## Ti4N5 (P-4m2)
DFT-r2SCAN results
volume: 10.9 Å³/atom

## BiNi$_4$O$_8$ (R$\bar{3}$m, No. 166)
DFT-r2SCAN results
volume: 12.2 Å³/atom

## Ca$_6$Mg$_2$As$_2$Te$_5$ (R$\bar{3}$m, No. 166)
r2SCAN+rVV10 results
volume: 28.9 Å³/atom

## Sn$_2$RuTe$_2$ (P2$_1$, No. 4)
r2SCAN+rVV10 results
volume: 26.3 Å³/atom

## Ru$_3$Be (P6$_3$/mmc, No. 194)
DFT-r2SCAN results
volume: 12.6 Å³/atom

## Ta$_4$WSe$_2$ (I4/mmm, No. 139)
r2SCAN+D4 results
volume: 18.6 Å³/atom

## MgBe$_{12}$C$_5$N$_2$ (R$\bar{3}$m, No. 166)
r2SCAN+rVV10 results
volume: 6.9 Å³/atom

## Na$_{12}$Fe$_{12}$Te$_7$SeO$_{48}$ (R$\bar{3}$, No. 148)
r2SCAN+rVV10 results
volume: 12.0 Å³/atom

## Lu2Ti3O7S2 (Cmc21)
DFT-HSE06 results
volume: 14.4 Å³/atom

## Cs$_2$Cu$_2$SnSe$_2$S$_2$ (C2/m, No. 12)
r2SCAN+rVV10 results
volume: 26.7 Å³/atom

## Sc6Ni16Ge7 (Fm-3m)
DFT-r2SCAN results
volume: 13.3 Å³/atom

## BiMgAsIBr (R3m, No. 160)
HSE06+D3 results
volume: 29.4 Å³/atom

## Mg$_5$PtIn (P4/mmm, No. 123)
DFT-r2SCAN results
volume: 21.0 Å³/atom

## rhombohedral AlV$_4$S$_8$
DFT-r2SCAN results
volume: 17.6 Å³/atom

## Ni$_{12}$Au$_2$HgSn$_5$ (Fmm2, No. 42)
r2SCAN+rVV10 results
volume: 14.2 Å³/atom

## hessite (disilver telluride)
r2SCAN+rVV10 results
volume: 23.6 Å³/atom
expt.: volume = 22.58 Å³/atom (295 K, diffraction)

## Cd$_6$Te$_5$S (P$\bar{4}$2$_1$m, No. 113)
r2SCAN+rVV10 results
volume: 32.8 Å³/atom

## 2H-NbSe2 (P63/mmc), no spin
DFT-r2SCAN results
volume: 23.1 Å³/atom
expt.: NbSe2 (P63/mmc): volume = 21.44 Å³/atom (diffraction)

## SrNbO3 (P21/c)
DFT-r2SCAN results
volume: 13.2 Å³/atom
expt.: SrNbO3 (Pnma): volume = 13.07 Å³/atom (diffraction)

## NaNi$_2$AlO$_6$ (Pnma, No. 62)
r2SCAN+U+rVV10 results
volume: 9.1 Å³/atom

## Sc$_2$Si$_3$S (Cmcm, No. 63)
DFT-r2SCAN results
volume: 17.2 Å³/atom

## Zn$_6$GaHfTiO$_4$N$_5$ (Cc, No. 9)
DFT-HSE06 results
volume: 12.4 Å³/atom

## AgGa$_{15}$O$_{16}$F$_{16}$ (C2, No. 5), no spin
r2SCAN+rVV10 results
volume: 10.7 Å³/atom

## RbAg7Al7MoF32 (P1)
DFT-r2SCAN results
volume: 12.4 Å³/atom

## Sc17Ti4Ta4C21 (P-1)
DFT-r2SCAN results
volume: 13.3 Å³/atom

## Nb3Mo18Tc4S47 (Cm)
r2SCAN+rVV10 results
volume: 18.2 Å³/atom

## ZrGaSi (Cmcm)
DFT-r2SCAN results
volume: 17.3 Å³/atom

## Ba$_2$Sr$_4$Y$_3$W$_6$N$_{18}$ (Immm, No. 71)
DFT-r2SCAN results
volume: 14.5 Å³/atom

## TlSrBiTeO$_6$ (F$\bar{4}$3m, No. 216)
r2SCAN+rVV10 results
volume: 14.9 Å³/atom

## CsHfON (I2$_1$2$_1$2$_1$, No. 24)
DFT-r2SCAN results
volume: 22.0 Å³/atom

## Th$_5$N$_6$F$_2$ (R$\bar{3}$m, No. 166)
DFT-r2SCAN results
volume: 16.4 Å³/atom

## Cs$_4$MgS$_3$ (P$\bar{1}$, No. 2)
DFT-r2SCAN results
volume: 35.5 Å³/atom